Formula & Symmetry & System & Method & Remark & Result & experiment \\
\hline
Nb2 O6 V1 & P4$_2$/mnm, #136 & - & DFT-r2SCAN & not the ground state & lattice constant a 4.768 Å; c-axis length 9.062 Å & - \\
Al5 N1 P4 & I$\bar{4}$, #82 & - & DFT-r2SCAN & - & lattice constant a 8.266 Å; c-axis length 5.239 Å & - \\
In2 Pt1 & Fm$\bar{3}$m, #225 & substitutional Ru on the Pt site, 1/8 substitution & DFT-r2SCAN & - & lattice constant a 6.397 Å; avg. dopant–NN distance (8 neighbors) 2.733 Å; ΔV$_{atom}$/V$_{atom}$ -0.312 % & - \\
Hf1 Pt1 S2 Se2 & P$\bar{3}$m1, #164 & substitutional I on the Se site, 1/8 substitution & r2SCAN+rVV10 & - & lattice constant a 3.669 Å; c-axis length 11.66 Å; avg. dopant–NN distance (3 neighbors) 2.730 Å; ΔV$_{atom}$/V$_{atom}$ 1.243 % & - \\
Fe1 Mn1 Si2 & P4/mmm, #123 & substitutional Co on the Fe site, 1/8 substitution & DFT-r2SCAN & - & lattice constant a 3.885 Å; c-axis length 2.738 Å; avg. dopant–NN distance (8 neighbors) 2.397 Å; ΔV$_{atom}$/V$_{atom}$ 0.001 % & - \\
Ni3 Pt2 & R$\bar{3}$m, #166 & substitutional Au on the Pt site, dopant: Au, 7.14% & DFT-PBEsol & - & lattice constant a 2.655 Å; c-axis length 31.06 Å; avg. dopant–NN distance (12 neighbors) 2.658 Å; ΔV$_{atom}$/V$_{atom}$ 0.468 % & - \\
Cu1 Ni2 Ti1 & Pmmn, #59 & - & DFT-r2SCAN & - & lattice constant a 4.193 Å; length of lattice vector b 5.132 Å; c-axis length 4.385 Å & a = 5.067, b = 4.216, c = 4.495 Å (on the paper's own axes) \\
Fe1 Nb6 Rh1 & Pm$\bar{3}$, #200 & substitutional Ru on the Rh site, 1/4 substitution & DFT-r2SCAN & - & lattice constant a 5.103 Å; avg. dopant–NN distance (12 neighbors) 2.850 Å; ΔV$_{atom}$/V$_{atom}$ -0.050 % & - \\
MgIn2GeN4 & I-42m & Cu substituting for Mg, 1 in 5 & DFT-r2SCAN & - & lattice constant a 4.843 Å; c-axis length 9.228 Å; avg. dopant–NN distance (4 neighbors) 2.078 Å; ΔV$_{atom}$/V$_{atom}$ -0.532 % & - \\
β-MoGe$_2$ & - & - & DFT-PBEsol & - & lattice constant a 3.297 Å; c-axis length 8.187 Å & a = 3.313, c = 8.195 Å (β, X-ray diffraction) \\
Ca2 Ir4 Ni1 P3 & P$\bar{4}$m2, #115 & - & DFT-r2SCAN & - & lattice constant a 4.065 Å; c-axis length 9.639 Å & - \\
Cu2 S1 Se3 Sn1 Zn1 & P1, #1 & - & DFT-r2SCAN & - & lattice constant a 5.626 Å; length of lattice vector b 5.629 Å; c-axis length 6.872 Å & - \\
In4GaAlAs6 & C222 & Pb substituting for In (site 1 of 2), 1 in 8 & DFT-r2SCAN & - & lattice constant a 5.987 Å; length of lattice vector b 18.08 Å; c-axis length 5.988 Å; avg. dopant–NN distance (4 neighbors) 2.775 Å; ΔV$_{atom}$/V$_{atom}$ 1.987 % & - \\
La5Y3Sb8 & R-3m & - & DFT-r2SCAN & - & lattice constant a 9.110 Å; c-axis length 22.24 Å & - \\
Se1 Ta2 & P4/nmm, #129 & substitutional B on the Se site, 1/8 substitution & r2SCAN+rVV10 & - & lattice constant a 3.339 Å; c-axis length 9.849 Å; avg. dopant–NN distance (5 neighbors) 2.309 Å; ΔV$_{atom}$/V$_{atom}$ -3.051 % & - \\
MgBi2O6 & P42/mnm & Ga substituting for Mg, 1 in 4 & DFT-r2SCAN & - & lattice constant a 4.844 Å; c-axis length 9.799 Å; avg. dopant–NN distance (6 neighbors) 2.015 Å; ΔV$_{atom}$/V$_{atom}$ 0.441 % & - \\
Bi2 F12 Zn1 & - & substitutional O on the F site (site 2 of 6) in a sheet, dopant: O, 8.33% & DFT-HSE06 & doubtful: two programs disagree under PBEsol & lattice constant a 5.314 Å; length of lattice vector b 5.576 Å; geometric thickness (center to center of the outermost atoms) 7.591 Å; per-atom area change ΔA/A$_0$ 0.198 % & - \\
Ga1 In1 Sb2 & Pmc2$_1$, #26 & substitutional Al on the In site, 1/8 substitution & DFT-r2SCAN & - & lattice constant a 4.443 Å; length of lattice vector b 7.723 Å; c-axis length 7.343 Å; avg. dopant–NN distance (4 neighbors) 2.689 Å; ΔV$_{atom}$/V$_{atom}$ -1.130 % & - \\
SrRhNiSb2 & P4/nmm & - & DFT-r2SCAN & - & lattice constant a 4.523 Å; c-axis length 10.36 Å; theoretical density 7.722 g cm⁻³; mean nearest-neighbor separation 2.748 Å; minimum nearest-neighbour distance 2.548 Å & - \\
ScSCl & Pmmn & - & HSE06+D3 & - & lattice constant a 3.681 Å; length of lattice vector b 5.089 Å; c-axis length 7.597 Å; theoretical density 2.625 g cm⁻³; mean nearest-neighbor separation 2.521 Å; average interlayer spacing 7.597 Å & - \\
Nb2 O6 Sr1 Ti2 & Cmmm, #65 & substitutional Cl on the O site (3-fold site), 1/18 substitution & DFT-PBEsol & - & lattice constant a 5.804 Å; length of lattice vector b 5.808 Å; c-axis length 8.114 Å; avg. dopant–NN distance (3 neighbors) 2.480 Å; ΔV$_{atom}$/V$_{atom}$ 3.446 % & - \\
ilmenite-type LiNbO$_3$ & R$\bar{3}$, #148 & substitutional Se on the Li site, 1/8 substitution & DFT-r2SCAN & - & lattice constant a 5.274 Å; c-axis length 14.46 Å; avg. dopant–NN distance (6 neighbors) 2.575 Å; ΔV$_{atom}$/V$_{atom}$ 4.217 % & - \\
Al6 As3 Ga1 P4 & R3m, #160 & - & DFT-r2SCAN & - & lattice constant a 3.931 Å; c-axis length 67.44 Å & - \\
Ag2 B1 Ba1 Se4 & I$\bar{4}$2m, #121 & - & DFT-r2SCAN & - & lattice constant a 6.872 Å; c-axis length 7.984 Å; theoretical density 5.987 g cm⁻³; mean nearest-neighbor separation 2.374 Å; minimum nearest-neighbour distance 2.064 Å & - \\
Al2 Cu1 O4 & I4$_1$/amd, #141 & substitutional Zn on the Cu site, 1/4 substitution & DFT-PBEsol & - & lattice constant a 5.717 Å; c-axis length 8.078 Å; avg. dopant–NN distance (4 neighbors) 1.944 Å; ΔV$_{atom}$/V$_{atom}$ 0.141 % & - \\
Al2 Rh1 Ru3 Ti2 & Pmm2, #25 & substitutional Ni on the Ru site (next to 2 Al, 2 Rh, 4 Ru and 6 Ti), 1/12 substitution & DFT-r2SCAN & - & lattice constant a 3.037 Å; length of lattice vector b 4.264 Å; c-axis length 8.520 Å; avg. dopant–NN distance (14 neighbors) 2.795 Å; ΔV$_{atom}$/V$_{atom}$ -0.425 % & - \\
Al2 Hf1 Pd4 Ti1 & P$\bar{6}$m2, #187 & - & DFT-r2SCAN & - & lattice constant a 4.236 Å; c-axis length 8.390 Å; theoretical density 8.990 g cm⁻³; mean nearest-neighbor separation 2.609 Å; minimum nearest-neighbour distance 2.526 Å & - \\
Al1 As2 Ga3 Sb2 & Pm, #6 & substitutional Pb on the Ga site (site 3 of 3), 1/12 substitution & DFT-r2SCAN & - & lattice constant a 7.292 Å; length of lattice vector b 4.200 Å; c-axis length 7.313 Å; avg. dopant–NN distance (4 neighbors) 2.836 Å; ΔV$_{atom}$/V$_{atom}$ 2.445 % & - \\
Al6 Co5 & C2/m, #12 & substitutional Fe on the Co site (14-fold site), 1/15 substitution & DFT-r2SCAN & - & lattice constant a 6.857 Å; length of lattice vector b 11.99 Å; c-axis length 4.001 Å; avg. dopant–NN distance (14 neighbors) 2.606 Å; ΔV$_{atom}$/V$_{atom}$ 0.168 % & - \\
Br1 I1 Li2 & Cm, #8 & - & DFT-HSE06 & - & lattice constant a 14.36 Å; length of lattice vector b 4.348 Å; c-axis length 7.503 Å & - \\
PdTe5 & P2/m & - & DFT-r2SCAN & - & lattice constant a 5.199 Å; length of lattice vector b 4.159 Å; c-axis length 8.208 Å; theoretical density 6.964 g cm⁻³; mean nearest-neighbor separation 2.787 Å; angle β between the conventional lattice vectors a and c 90.01 degrees & - \\
VNbO4 & P2/c & - & DFT-HSE06 & - & lattice constant a 4.643 Å; length of lattice vector b 5.574 Å; c-axis length 5.017 Å; theoretical density 5.319 g cm⁻³; mean nearest-neighbor separation 1.928 Å; angle β between the conventional lattice vectors a and c 91.35 degrees & - \\